LDA run on CaF2-type CoSi2, under uniaxial strain of +2.4% in the [111] direction, other dimensions fixed finished: DOS near E_F (about ±0.2 eV) = 0.342 states/eV per atom, average Fermi velocity = 7.448 10⁵ m/s, strain energy E_s = 7.123 meV/atom, applied uniaxial stress (σ > 0 for tension) = 7.466 GPa
PBE run on monoclinic Ge1 Pd1 Pt1 Si1 (space group Pm, No. 6) finished: Pd-site bond length averaged over the 10 nearest neighbours = 2.731 angstrom
WC run on rhombohedral C2 Hf1 Zr1 (space group R-3m, No. 166), +0.8% equibiaxial strain in (11-20) finished: DOS near E_F (about ±0.2 eV) = 0.151 states/eV per atom, average Fermi velocity = 5.915 10⁵ m/s
PBEsol run on BaPb (space group Cmcm), +0.8% biaxial strain in the (001) plane finished: d_max from Pb to its first coordination shell = 3.104 angstrom, out-of-plane strain ε_⊥ for the (001) orientation = -0.515 %
PBE+U run on rhombohedral Ba1 Mn3 O4 (space group R-3c, No. 167) finished: mean atomic volume = 15 Å³/atom
WC run on Ni1 O2, two-dimensional structure, ε_biax = +3% in plane finished: electron affinity = 6.9 eV
PBE+D3(BJ) run on orthorhombic Mo1 Se8 W3 (space group Pmm2, No. 25) finished: crystallographic density D_x = 8.922 g/cm³, mean nearest-neighbour (NN) spacing = 2.533 angstrom, a = 3.280 angstrom, unit-cell parameter b = 12.77 angstrom, cell length c = 5.682 angstrom, Se-site bond length averaged over the 3 nearest neighbours = 2.534 angstrom
HSE06@PBE run on demicheleite-(Br) (BiSBr), -4.5% biaxial strain in (100), no Poisson relaxation finished: computed minimum vertical band gap = 2.663 eV [measured: BiSBr (Pnma): smallest direct gap 1.97 eV (nanostructure, diffuse reflectance)]
vdW-DF2 run on WMoSe2Te2 (space group P3m1) finished: computed energy gap = 0.7 eV
LDA (VWN) run on cubic Hg2 Mn1 Rh1 (space group Fm-3m, No. 225), under 3 GPa finished: DOS near E_F (about ±0.2 eV) = 0.649 states/eV per atom, average Fermi velocity = 4.596 10⁵ m/s, electron spin polarization in an energy window around E_F = -24.15 %, largest local magnetic moment (spin contribution) = 3.675 Bohr magnetons
PBE run on TaNbO5 (space group I4mm) finished: E_f = -2.7 eV/atom
GFN1-xTB (tight binding) run on wurtzite CuCl (space group P63mc) finished: mean atomic volume = 21 Å³/atom [measured: volume 21.25 Å³/atom (diffraction)]
PBEsol run on orthorhombic perovskite MgGeO3, -1.5% axial strain in the [001] direction finished: strain energy E_s = 2.069 meV/atom, applied uniaxial stress (σ > 0 for tension) = -4.457 GPa, harmonic average of the effective mass of holes over crystal directions = 1.522 m0
PW91 run on hexagonal Bi1 Li3 (space group P63/mmc, No. 194) finished: computed minimum vertical band gap = 0.863 eV
PBEsol run on MoAg (space group Cmmm) finished: DOS near E_F (about ±0.2 eV) = 0.671 states/eV per atom, average Fermi velocity = 5.652 10⁵ m/s
r2SCAN run on Ni, spin polarisation off finished: energy with respect to the ferromagnetically initialized state = 114.8 meV per Ni atom
PBEsol run on orthorhombic Br3 Cs2 I3 Sn2 (space group Cmmm, No. 65), -1.5% axial strain in the [100] direction finished: strain energy E_s = 1.404 meV/atom, applied uniaxial stress (σ > 0 for tension) = -0.728 GPa
RPBE run on MnFe3Pt2Co2 (space group Pmmm) finished: DOS near E_F (about ±0.2 eV) = 0.858 states/eV per atom, electron spin polarization in an energy window around E_F = -35.77 %, largest local magnetic moment (spin contribution) = 3.158 Bohr magnetons
MACE-MPA-0 (machine-learned potential) run on rhombohedral Bi1 Cl1 Mg2 (space group R3m, No. 160) finished: lowest optical phonon frequency at Γ (imaginary shown as negative) = -49.41 cm-1
rev-vdW-DF2 run on orthorhombic Ge2 Pb1 Si1 (space group Pmm2, No. 25), +3% axial strain in the [100] direction finished: strain energy E_s = 5.046 meV/atom, applied uniaxial stress (σ > 0 for tension) = 1.912 GPa
PBEsol run on orthorhombic Ga3 P1 Sb2 (space group Imm2, No. 44) finished: lowest optical phonon frequency at Γ (imaginary shown as negative) = 52.01 cm-1
PBE run on hexagonal In1 Mg5 (space group P-62m, No. 189), +2.4% equibiaxial strain in (0001) finished: mean atomic volume = 24 Å³/atom
PBE run on YCoGa5 (space group P4/mmm), +4.5% biaxial strain in the (001) plane, other dimensions held finished: mean nearest-neighbour (NN) spacing = 2.703 angstrom, shortest Co nearest-neighbour distance = 2.556 angstrom, d_max from Co to its first coordination shell = 2.556 angstrom
PET-OMAD-S (machine-learned potential) run on Al3As2Sb (space group I-4m2), +2% biaxial strain in the (001) plane finished: strain energy E_s = 4.904 meV/atom, average in-plane stress (tensile positive) = 1.583 GPa
rigid-ion Morse (force field) run on CuFeSn2O6 (space group R3) finished: compression modulus = 142 GPa
PBEsol run on tetragonal Co1 Ni1 Si4 (space group P4/mmm, No. 123), -1% equibiaxial strain in (001) (remark: without LO-TO splitting) finished: highest-frequency Γ mode without LO–TO splitting = 422 cm-1
rSCAN run on monoclinic Ge2 Sb1 Sc1 Te5 (space group Cm, No. 8) finished: harmonic average of the effective mass of holes over crystal directions = 0.189 m0
GW (G0W0 from PBE) run on zinc-blende GeC (space group F-43m, No. 216) finished: computed minimum vertical band gap = 4.256 eV
PBE run on hexagonal As2 In1 P1 Sc2 (space group P-6m2, No. 187) finished: computed energy gap = 0.0 eV
LDA run on Ti2CN (space group Pmm2), +2.4% biaxial strain in the (100) plane finished: DOS near E_F (about ±0.2 eV) = 0.771 states/eV per atom, average Fermi velocity = 2.135 10⁵ m/s
vdW-DF run on trigonal Bi4 S1 Se1 (space group P-3m1, No. 164) finished: mean atomic volume = 34 Å³/atom
GFN1-xTB (tight binding) run on monoclinic Ge1 N4 Si2 (space group Cc, No. 9), -3% axial strain in the [001] direction finished: mean atomic volume = 11 Å³/atom